Task: estimate the DFT-r2SCAN result for RbAgSe (F4̄3m).
Answer: hole conductivity effective mass (directional harmonic mean) 0.451 m_e

Q: What does DFT-r2SCAN give for Sc2Ru3Ni3C2 (P-4m2) (+2% biaxial strain in the (001) plane)?
A: The density of states N(E) averaged over approximately EF ± 0.2 eV is 0.613 states/eV per atom, the E_strain is 11.69 meV/atom and the avg. in-plane stress (+ = tension) is 7.382 GPa.

Task: estimate the DFT-PBE result for LaBiFe2O6 (R3) (+2% biaxial strain in the (0001) plane).
Answer: average volume per atom 12.9 Å3/atom

Task: estimate the PET-OMAD-S (machine-learned potential) result for Hf3Ti4N7 (C2/m).
Answer: Hill shear modulus 151.1 GPa, Hill-averaged Young's modulus 379.7 GPa, Poisson's ratio (Voigt–Reuss–Hill average) 0.257, longitudinal sound speed in the polycrystalline material 6.959 km s⁻¹, transverse sound velocity vt of the polycrystalline aggregate 3.982 km s⁻¹ and Debye temperature (elastic) 606.0 K

Q: What does DFT-PBEsol give for KAgSnF₆ (F4̄3m) (remark: doubtful: it includes the strain energy of another functional's geometry)?
A: The formation energy per atom is -2.26 eV/atom.

Task: estimate the DFT-PBEsol result for Cu₂ScAlO₄ (P3̄m1).
Answer: C33 476.5 GPa and C44 25.91 GPa

Task: estimate the rev-vdW-DF2 result for nickel oxide (NiO) (P4/nmm).
Answer: density of states N(E) averaged over approximately EF ± 0.4 eV 0.862 states/eV per atom and highest phonon frequency at q = 0 for the cell used in the calculation 607.4 cm^-1

Task: estimate the r²SCAN+rVV10 result for titanium disulfide (TiS₂) (P3̄m1) (+3% biaxial strain in the (0001) plane, other dimensions held).
Answer: calculated smallest direct gap 0.593 eV

Q: What does DFT (LDA) give for PtPdSi (F4̄3m) (+3% biaxial strain in the (001) plane)?
A: The density of states N(E) averaged over approximately EF ± 0.2 eV is 0.397 states/eV per atom and the average band velocity magnitude at EF is 7.619 10⁵ m/s.

Q: What does PBE+U give for CaHoV₂O₆ (Pc)?
A: The formation energy per atom is -3.13 eV/atom.

Task: estimate the vdW-DF-cx result for SbGaSe2Te (Cm) (-1.5% biaxial strain in the (100) plane, other dimensions held).
Answer: density of states N(E) averaged over approximately EF ± 0.2 eV 0.317 states/eV per atom

Q: What does PET-OMAD-S (machine-learned potential) give for ordered In₀.₂₅Ga₀.₅Al₀.₂₅Sb (Pmm2) (-2.4% biaxial strain in the (001) plane, other dimensions held)?
A: The E_strain is 11.83 meV/atom and the avg. in-plane stress (+ = tension) is -2.772 GPa.

Q: What does DFT-PBEsol give for ordered InGa₀.₅Al₀.₅S₃ (P6̄m2) (at 4 GPa)?
A: The min. optical phonon freq. at Γ (imag. as negative) is -123.0 cm^-1.

Q: What does DFT (LDA) give for NbSSe (P6̄m2)?
A: The density of states N(E) averaged over approximately EF ± 0.2 eV is 0.901 states/eV per atom.

Task: estimate the DFT-HSE06 result for ordered Ba₀.₅Sr₀.₅TiO₃ (Pmm2) (+1.6% uniaxial strain along [001]).
Answer: calculated smallest direct gap 3.748 eV
As measured, Ba0.5Sr0.5TiO3 (alloy, Pm-3m) has a smallest direct gap of 3.96 eV (film, optical transmittance).

Task: estimate the HSE06@PBE result for InGaN2 (P3m1).
Answer: calculated smallest direct gap 1.336 eV
In the lab, In0.5Ga0.5N (alloy, wurtzite, P63mc) shows a band gap of 1.75 eV (film, 295 K, optical absorption).